Computed values

crystal	space group	system	theory	remark	result	lab value
ZrVAs	I4/mmm	-	SevenNet-l3i5 (machine-learned potential)	-	softest optical mode frequency at q = 0 (negative if unstable) 111.7 cm^-1	-
rock-salt AlN	-	uniaxial strain ε = -0.8% along [111]	PET-OMAD-S (machine-learned potential)	-	cell volume per atom 8.2 A^3/atom	unstrained AlN (P63mc): volume 10.43 Å³/atom (diffraction)
Al<sub>4</sub>BSb<sub>5</sub>	No. 44	-	PET-OMAD-S (machine-learned potential)	-	θ<sub>D</sub> from elastic constants 283.2 K	-
FeRhCoSi	No. 216	under uniaxial strain of +2% in the [001] direction, other dimensions fixed	rev-vdW-DF2	-	density of electronic states g(E) within roughly 0.2 eV on either side of the Fermi level 1.406 states/eV per atom; ⟨v<sub>F</sub>⟩ 1.961 10⁵ m/s; spin polarization near the Fermi level -69.87 %; max. atomic spin moment m<sub>s</sub> 2.820 μ_B; strain energy 1.733 meV per atom; uniaxial stress (tension positive) 2.764 GPa	-
Ti<sub>2</sub>ZnGe	No. 123	-	HSEsol	-	theoretical band gap E<sub>g</sub> 0.00 eV	-
CrNi<sub>5</sub>	No. 123	-	MS-B86bl	-	density of electronic states g(E) within roughly 0.2 eV on either side of the Fermi level 1.131 states/eV per atom; spin polarization near the Fermi level -40.87 %; max. atomic spin moment m<sub>s</sub> 0.790 μ_B	-
AgCuMgSnTe<sub>4</sub>	No. 82	-	DFT (r2SCAN)	-	lattice parameter a 6.365 Å; c-axis lattice parameter 12.53 Å; density 5.395 g/cc; avg. NN distance r<sub>NN</sub> 2.660 Å; shortest Te nearest-neighbour distance 2.575 Å; largest Te–ligand distance in the first coordination shell 2.821 Å	-
EuMnCoP2	I-4m2	-	DFT (r2SCAN)	doubtful: it relaxed to a cell whose proportions differ from the given one's by over 8%	density of electronic states g(E) within roughly 0.2 eV on either side of the Fermi level 0.454 states/eV per atom; spin polarization near the Fermi level 47.96 %; max. atomic spin moment m<sub>s</sub> 6.889 μ_B	-
In<sub>3</sub>As<sub>2</sub>N	No. 119	-	PET-OMAD-S (machine-learned potential)	-	modulus of rigidity (Hill average) 28.57 GPa; Young's modulus (Voigt–Reuss–Hill average) 75.61 GPa; second-order elastic constant C<sub>11</sub> 122.5 GPa; second-order elastic constant C<sub>12</sub> 38.08 GPa; second-order elastic constant C<sub>13</sub> 58.37 GPa; second-order elastic constant C<sub>33</sub> 88.55 GPa	-
Rb<sub>2</sub>In<sub>2</sub>PbSn	No. 99	[001]–[110] shear strain: +3.6%	WC	doubtful	density of electronic states g(E) within roughly 0.2 eV on either side of the Fermi level 0.216 states/eV per atom	-
orthorhombic LaYO3	Pnma	-1.2% biaxial strain in the (001) plane	DFT (r2SCAN)	-	cell volume per atom 15.1 A^3/atom	-
In<sub>2</sub>Al<sub>3</sub>As<sub>3</sub>P<sub>2</sub>	No. 44	under 2 GPa pressure	DFT-PBEsol	doubtful	static k value 12.4	-
Tl2Na2TiTe4	C222	-	DFT-PBEsol	-	heat of formation -0.48 eV per atom	-
MnReAl<sub>10</sub>	No. 44	-	DFT (r2SCAN)	-	density 4.908 g/cc; avg. NN distance r<sub>NN</sub> 2.630 Å; lattice parameter a 8.126 Å; unit-cell parameter b 9.070 Å; c-axis lattice parameter 4.691 Å; mean Mn–neighbor distance (12 nearest neighbors) 2.693 Å	-
NaCaLaH<sub>6</sub>	No. 143	-	SCAN	-	theoretical minimum vertical band gap 3.860 eV	-
ZrIr<sub>2</sub>Zn	No. 225	-	rSCAN	-	density of electronic states g(E) within roughly 0.2 eV on either side of the Fermi level 0.108 states/eV per atom	-
MgGa2SiP4	I-42m	-	DFT-PBEsol	-	cell volume per atom 20.5 A^3/atom	-
Ca3SnF2	Cmcm	+1.6% biaxial strain in the (001) plane, other dimensions held	DFT-PBEsol	doubtful	mean electronic dielectric constant ε<sub>∞</sub> 11.01; static refractive index n(0) averaged over directions 3.318	-
Mg<sub>2</sub>Cd<sub>5</sub>S<sub>7</sub>	No. 160	-	SCAN0	-	theoretical minimum vertical band gap 3.408 eV	-
Cu3Au-type Ni<sub>3</sub>In	-	uniaxial strain ε = +1.2% along [001]	AM05	-	theoretical band gap E<sub>g</sub> 0.00 eV	unstrained Ni3In (P63/mmc): band gap 0 eV (a metal, no gap)
SrInN	No. 129	-	TM	-	density of electronic states g(E) within roughly 0.2 eV on either side of the Fermi level 0.176 states/eV per atom	-
Mg4SnSiO8	I-4	-	r2SCAN+D3(BJ)-ATM	doubtful	hole eff. mass (directional harmonic avg.) 3.533 m_0	-
BaSr<sub>2</sub>NiO<sub>4</sub>	No. 15	under 2.5 GPa pressure	hybrid DFT (HSE06)	without LO-TO splitting	maximum zone-center phonon frequency (no LO-TO splitting) 640 cm^-1	-
ScSeF	No. 12	-	rSCAN	-	theoretical minimum vertical band gap 1.952 eV	-